Calculated properties

SOGGA run on InGeTe₃ (P2₁/m, no. 11), (100) facet, 11.1 Å film finished: calculated energy gap = 0.00 eV
r2SCAN+D3(BJ) run on Mg3Pt7 (C2/m), (100) surface, 6.9 Å film finished: calculated energy gap = 0.00 eV
PBEsol run on RhTa₄ (I4/m, no. 87) finished: calculated energy gap = 0.00 eV
HSE06 run on Cu₂Ba₃O₅, (010) surface slab, about 8 Å thick (on the ordered crystal's own axes), with Pb for the outermost Ba (remark: doubtful) finished: calculated energy gap = 0.90 eV
HSE06 run on PtRu₆Nb₅ (Immm, no. 71), (001) facet, 12.7 Å film finished: calculated energy gap = 0.00 eV
HSEsol run on Pt₂CoRh (R3̄m, no. 166) finished: calculated energy gap = 0.00 eV
r²SCAN run on MgZn3Se3Te (P3m1), (11-20) surface, 4.1 Å film finished: calculated energy gap = 3.27 eV
HSE06+D3 run on Ga₂In₂SSe₃ (Pm, no. 6), 2D sheet, 1 layer finished: calculated energy gap = 2.50 eV
rev-vdW-DF2 run on rutile WO₂ (P4₂/mnm, no. 136), (101) facet, 4.7 Å film finished: calculated energy gap = 0.00 eV
HSE06 run on CuNb₂Si₂ (Immm, no. 71), (100) facet, 7.3 Å film finished: calculated energy gap = 0.00 eV
HSE06 run on CoTi (Cmcm, no. 63), (001) facet, 4.0 Å film finished: calculated energy gap = 0.00 eV [experiment: bulk CoTi (Pm-3m): band gap 0 eV (a metal, no gap)]
PBEsol run on InAu (P6₃/mmc, no. 194), (101̄0) facet, 11.2 Å film finished: calculated energy gap = 0.00 eV [experiment: bulk InAu (phase not stated): band gap 0 eV (a metal, no gap)]
HSE12s+SOC run on TiTe2 (P63mc) finished: calculated energy gap = 0.00 eV [experiment: TiTe2 (P-3m1): band gap 0 eV (metallic, no gap)]
r2SCAN+SOC run on Pd₃Se₄ (C2/m, no. 12) finished: calculated energy gap = 0.00 eV
HSE12 run on PdPt (P6̄m2, no. 187), (112̄0) facet, 12.2 Å film finished: calculated energy gap = 0.00 eV
PBEsol+DMFT run on CuAg₂Co (R3m, no. 160) finished: calculated energy gap = 0.00 eV
mBEEF run on GaAlTi₆C (F4̄3m, no. 216) finished: calculated energy gap = 0.00 eV
HISS run on GaCuMn, (112̄0) surface slab, about 8 Å thick finished: calculated energy gap = 0.00 eV
EV93 run on Cu₃W₂Mo₂YO₁₂ (C2/m, no. 12) finished: calculated energy gap = 0.00 eV
HSE06 run on TlDySe₂ (R3̄m, no. 166) finished: calculated energy gap = 0.00 eV
HSE06 run on LaAuCuGa2 (P4/nmm), (110) surface, 6.5 Å film finished: calculated energy gap = 0.00 eV
HSE06 run on Zr4GaSi, (101) film, about 8 Å thick (on the ordered crystal's own axes) finished: calculated energy gap = 0.00 eV
HSE06 run on RuV₂, (0001) surface slab, about 13 Å thick ({111} on the underlying cubic axes), with Nb for the outermost V finished: calculated energy gap = 0.00 eV
r²SCAN run on PdNi3 (C2/m) finished: calculated energy gap = 0.00 eV
HISS run on IrLaGe₂ (Cmcm, no. 63) finished: calculated energy gap = 0.00 eV
HISS run on TlSbTeO₆ (P312, no. 149) finished: calculated energy gap = 3.48 eV
r2SCAN+D3(BJ) run on CuSe2Cl (P21/c) finished: calculated energy gap = 0.73 eV [experiment: optical gap 1.6 eV (single crystal, 298 K, spectral reflectance)]
MS-B86bl run on CaAl2Te4, (100) film, about 12 Å thick (on the ordered crystal's own axes) finished: calculated energy gap = 2.04 eV
LDA run on MoNbS₂Se₂ (Cm, no. 8), 2D sheet, 2 layers finished: calculated energy gap = 0.00 eV
HSE06 run on Ni₂Co₃Ir (P3m1, no. 156), (112̄0) facet, 3.8 Å film finished: calculated energy gap = 0.00 eV
LDA run on Nb₄GeC₂Sb (P6̄m2, no. 187), (112̄0) facet, 8.2 Å film finished: calculated energy gap = 0.00 eV
r²SCAN run on HgCd₂Mg₂Te₅ (Imm2, no. 44), (100) facet, 4.6 Å film finished: calculated energy gap = 2.50 eV